Computed values

According to r2SCAN meta-GGA, CaRuO$_{4}$ in Cmcm has a calculated band gap of 0.0 eV.

According to HSE06 hybrid DFT, Cu$_{16}$Zn$_{7}$FeSn$_{8}$S$_{32}$ in I$\bar{4}$ has a calculated band gap of 1.3 eV.

At the HSE06 hybrid DFT level, BaPr$_{2}$NiO$_{5}$ in Immm (remark: 4f levels left out) shows a calculated band gap of 3.4 eV.

At the r2SCAN meta-GGA level, OsCu$_{48}$Sn$_{15}$ in Fmm2 shows a calculated band gap of 0.0 eV.

At the G0W0 with spin-orbit coupling level, KSrVO$_{4}$ (potassium strontium orthovanadate) in Pnma shows a calculated band gap of 6.6 eV.

According to GW (G0W0 from r2SCAN), SrY2O4 in Pnma (start: r²SCAN) has a calculated band gap of 6.1 eV. Measurements on it find a band gap of 6.1 eV (vacuum-ultraviolet reflectance).

At the r2SCAN+rVV10 level, SrCuSn$_{2}$ in Cmcm shows a calculated band gap of 0.0 eV.

According to G0W0 with spin-orbit coupling, ZrSnO$_{4}$ in P2/c has a calculated band gap of 5.7 eV.

At the HSE06 hybrid DFT level, RbU$_{3}$O$_{9}$ in P6/mmm shows a calculated band gap of 0.0 eV.

At the r2SCAN meta-GGA level, Ni$_{2}$InSbO$_{6}$ in R3 shows a calculated band gap of 1.4 eV.

At the DD-RSH-CAM with spin-orbit coupling level, Mg$_{3}$ZnS$_{4}$ in P$\bar{4}$3m shows a calculated band gap of 5.1 eV.

According to HSE06 hybrid DFT, OsSi$_{7}$O$_{16}$ in P1 has a calculated band gap of 2.4 eV.

At the optB86b-vdW level, GeSiSe$_{3}$ in C2/m shows a calculated band gap of 0.6 eV.

At the r2SCAN+rVV10 level, BaMnPF in P4/nmm shows a calculated band gap of 1.2 eV.

According to DD-r2SCANH with spin-orbit coupling, monoclinic aluminium niobate has a calculated band gap of 5.9 eV.

At the HSE06 hybrid DFT level, Na$_{2}$AuAs in Cmcm shows a calculated band gap of 0.7 eV.

According to HSE06 hybrid DFT, CdSiN$_{2}$ in I$\bar{4}$2d has a calculated band gap of 3.1 eV.

At the HSE06 hybrid DFT level, La$_{8}$OsV$_{7}$O$_{32}$ in P1 shows a calculated band gap of 2.3 eV.

According to r2SCAN meta-GGA, ZrNb$_{2}$Tc in Immm has a calculated band gap of 0.0 eV.

According to HSE06 hybrid DFT, ZnInAsSe in Pmn2$_{1}$ has a calculated band gap of 1.0 eV.

At the HSE06 hybrid DFT level, Cs$_{12}$RhIr$_{3}$F$_{28}$ in Immm shows a calculated band gap of 1.0 eV.

At the HSE06 hybrid DFT level, BaTiO$_{3}$ (barium titanium oxide) in Amm2 shows a calculated band gap of 3.8 eV. As measured, BaTiO3 (tetragonal, P4mm) has a band gap of 3.3 eV.

At the r2SCAN+rVV10 level, LaAsO$_{3}$ in P2$_{1}$/c shows a calculated band gap of 3.9 eV.

According to TASK, Ca2ZnN2 in I4/mmm has a calculated band gap of 1.6 eV. Experiment gives it a band gap of 1.6 eV (crystalline Ca2ZnN2, powder).

At the r2SCAN+rVV10 level, Rb$_{3}$Au$_{3}$I$_{8}$ in C2/c shows a calculated band gap of 0.9 eV.

At the r2SCAN meta-GGA level, BaAg$_{2}$SiTe$_{4}$ in I222 shows a calculated band gap of 0.0 eV.

According to HSE06 hybrid DFT, HgXe7I8F56 in C2/m has a calculated band gap of 4.8 eV.

At the HSE06 hybrid DFT level, Ga$_{3}$AlO$_{6}$ in R$\bar{3}$ shows a calculated band gap of 4.9 eV. Experimentally, Al0.5Ga1.5O3 (alloy, monoclinic beta, C2/m) has a band gap of 5.15 eV (film, XPS energy loss onset).

According to HSE06 hybrid DFT, Na$_{3}$ScBr$_{6}$ in P$\bar{3}$1c has a calculated band gap of 4.8 eV.

According to r2SCAN+rVV10, Na$_{3}$NbO$_{4}$ (trisodium niobate) in C2/m has a calculated band gap of 4.5 eV.

According to HSE06 hybrid DFT, Bi$_{2}$CuFeO$_{6}$ in R3 has a calculated band gap of 1.4 eV.

At the G0W0 with spin-orbit coupling level, GeAs$_{4}$Se$_{8}$ in F$\bar{4}$3m shows a calculated band gap of 0.9 eV.